Calculated properties

| crystal | space group | case | expt. | method | remark | result |
|---|---|---|---|---|---|---|
| ordered Hf0.25Ti0.75Si | Pm | biaxial ε_∥ = -1.5%, (001) plane | - | DFT (LDA) | - | volume 14.6 Å^3/atom |
| HgNa2I4 | I-4 | biaxial ε_∥ = +2%, (001) plane | - | DFT-PBEsol | - | volume 41.6 Å^3/atom |
| Pt (platinum) | - | - | bulk modulus 282.7 GPa (298 K) | SevenNet-l3i5 (machine-learned potential) | - | bulk modulus B_0 248 GPa |
| Mn3SSe2 | C2/m | biaxial ε_∥ = +1.5%, (010) plane | - | DFT-PBEsol | - | a-axis length 6.450 Å; b lattice parameter 10.97 Å; c-axis lattice parameter 3.721 Å; ρ_calc 5.458 g/cc; average nearest-neighbor distance 2.567 Å; shortest S–neighbor distance in the first coordination shell 2.507 Å |
| ZnCd4SeS4 | Cm | uniaxial [010] strain of -2.4% | - | HSE06@PBE | - | calculated E_g (direct) 1.842 eV |
| Pd9Fe | P-6m2 | at the lattice parameters of FeCo9 | - | revPBE | - | magnetization M 0.31 μ_B/atom |
| GaInAl2O6 | P-3m1 | - | - | DFT-PBE | - | heat of formation -2.27 eV atom⁻¹ |
| MoTe2 | - | sheet | - | LAK | - | ionization potential (IP) 4.92 eV |
| AlCoRuTa | P4mm | 6 GPa | - | DFT (r2SCAN) | - | volume 13.4 Å^3/atom |
| Ni2MgP | Pnma | uniaxial [001] strain of +1% | Ni2MgP (Pnma): a = 6.477, b = 6.364, c = 5.001 Å (Guinier X-ray powder diffraction, on the paper's own axes) | DFT-PBEsol | - | a-axis length 6.355 Å; b lattice parameter 6.268 Å; c-axis lattice parameter 5.020 Å; ρ_calc 5.735 g/cc; average nearest-neighbor distance 2.321 Å; shortest Ni–neighbor distance in the first coordination shell 2.228 Å |
| In3PAs2 | P3m1 | - | - | DFT-PBEsol | - | heat of formation -0.20 eV atom⁻¹ |
| SiGe3 | P-4m2 | -3% biaxial strain in the (001) plane, other dimensions held | - | GLLB-SC | - | calculated E_g (direct) 0.878 eV |
| 4H-germanium | - | biaxial ε_∥ = +1%, (0001) plane | unstrained Ge (diamond, Fd-3m): highest zone-centre phonon 300.6 cm⁻¹ (Raman) | PW91 | without LO-TO splitting | ω_max(Γ) 267 cm⁻¹ |
| W3TaSi8 | Pmmm | - | - | DFT-PBE | - | a-axis length 3.240 Å; b lattice parameter 6.489 Å; c-axis lattice parameter 7.952 Å; ρ_calc 9.508 g/cc; average nearest-neighbor distance 2.633 Å; shortest W–neighbor distance in the first coordination shell 2.635 Å |
| Pt2Mo-type Ni2V | - | uniaxial [100] strain of +1% | - | SCAN | - | mean density of states in a window of roughly ±0.2 eV centred on E_F 0.834 states/eV per atom; mean Fermi velocity ⟨v_F⟩ 3.497 10⁵ m/s |
| delafossite AgLuO2 | - | uniaxial [11-20] strain of +1% | unstrained AgLuO2 (R-3m): a = 3.409, c = 18.588 Å (powder XRD) | DFT-PBEsol | - | c-axis lattice parameter 18.46 Å; ρ_calc 8.436 g/cc; average nearest-neighbor distance 2.086 Å; shortest Lu–neighbor distance in the first coordination shell 2.219 Å; longest Lu bond length in the first coordination shell 2.227 Å; average lateral strain -0.227 % |
| GaInY2O6 | P-6m2 | - | - | DFT-PBEsol | - | m_e* 0.37 mₑ |
| Al4Te2SeS | Cm | - | - | PBE+D3(BJ) | - | m_e* 0.34 mₑ |
| Cd4SSe2Te | P3m1 | P3m1 order with 20% unlike pairs | - | Stillinger-Weber (force field) | - | ΔE relative to the P3m1 ordered structure (40% unlike pairs) 0.235 meV atom⁻¹ |
| FePtNi2 | R-3m | - | - | DFT-PBE | - | a-axis length 2.642 Å; c-axis lattice parameter 25.04 Å; ρ_calc 12.12 g/cc; average nearest-neighbor distance 2.520 Å |
| LuCaBaAsO6 | P4/nmm | - | - | MACE-MPA-0 (machine-learned potential) | - | maximum phonon frequency at Γ (simulation cell) 769.6 cm⁻¹; relative energy E_rel (reference: F-43m ordering) -13.29 meV atom⁻¹ |
| SrTiO3 (strontium titanium trioxide) | Amm2 | - | SrTiO3 (cubic, Pm-3m): formation enthalpy -1670.7 kJ/mol, or -3.4631 eV/atom (298 K) | DFT-PBEsol | - | heat of formation -3.28 eV atom⁻¹ |
| Ba2AlTaO6 (barium aluminum tantalate) | Fm-3m | - | - | DFT-PBEsol | - | frequency of the lowest Γ-point optical mode (negative values denote imaginary frequencies) 135.1 cm⁻¹; mean high-frequency relative permittivity 4.712; zero-frequency electronic refractive index (directional average) 2.171; optical anisotropy Δn (n_e − n_o) 0.000 |
| Co2LaB2 | I4/mmm | biaxial ε_∥ = -0.8%, (001) plane | - | SevenNet-0 (machine-learned potential) | - | energy relative to the unstrained structure 1.397 meV atom⁻¹; ⟨σ_∥⟩ (tension positive) -2.167 GPa |